Computed values

When tetragonal PbFeO2 (space group No. 123) is calculated with LDA, the ΔEf is -0.6 eV atom⁻¹.

When cubic MnCoAgSn (space group No. 216) (-1.6% uniaxial strain along [111]) is calculated with GGA-PBEsol, the density of states N(E) averaged over approximately EF ± 0.2 eV is 0.803 states/eV per atom, the average electron speed at the Fermi level is 3.668 10⁵ m/s, the spin polarization near EF is -36.98 % and the largest on-site spin moment is 3.425 μ_B.

We ran PBE0@PBE on orthorhombic ordered Sn0.5Ge0.5O2 (space group No. 65) (-0.5% biaxial strain in the (001) plane) and found that its theoretical VBM–CBM gap is 3.6 eV.

In experiments on ZnS (F-43m), the band gap is 3.8 eV (zincblende, direct). When zinc-blende ZnS (space group F-43m) is calculated with HSE, the theoretical smallest direct gap is 3.314 eV.

When rhombohedral ordered CdS0.2Se0.4Te0.4 (space group No. 160) (+0.5% uniaxial strain along [0001]) is calculated with GGA-PBE, the volume per atom is 32 Å³/atom.

We ran GGA-PBE on HfRhGe (space group P-62m) and found that its volume per atom is 17 Å³/atom.

When monoclinic LiCS2 (space group No. 14) is calculated with GGA-PBEsol, the mean first-shell distance ⟨R⟩ for the S site is 1.694 Å.

When rhombohedral LaYAl2O6 (space group No. 155) (-0.8% biaxial strain in the (0001) plane) is calculated with HSE06@PBE, the theoretical smallest direct gap is 6.708 eV.

As measured, unstrained Mn3GaN (cubic, Pm-3m) has an ordered moment of 2.34 μB (for Mn, 4.2 K). When tetragonal manganese gallium nitride (space group No. 123) (on the lattice of Mn3NiN) is calculated with optB86b-vdW (remark: doubtful: the cells may be in different spin or electronic states, so their differences needn't come from the stated change), the density of states N(E) averaged over approximately EF ± 0.4 eV is 0.957 states/eV per atom and the largest on-site spin moment is 1.661 μ_B.

When hexagonal Mn2AuNiSb2 (space group No. 189) is calculated with GGA-PBE, the theoretical VBM–CBM gap is 0.0 eV.

Measurements on GaSb (P63mc) find a band gap of 0.84 eV (nanostructure, monochromated valence EELS onset). We ran B3LYP on wurtzite GaSb (space group P63mc) (remark: doubtful: the run may have ended in a false, metastable or unconverged electronic or spin state) and found that its theoretical VBM–CBM gap is 0.4 eV.

When trigonal ordered PtS0.75Se1.25 (space group No. 156) (-2.4% biaxial strain in the (0001) plane, other dimensions held) is calculated with PBE+D3(BJ), the average nearest-neighbor distance ⟨dNN⟩ is 2.445 Å, the shortest bond length from S to its first coordination sphere is 2.406 Å and the distance from S to its farthest first-shell neighbor is 2.408 Å.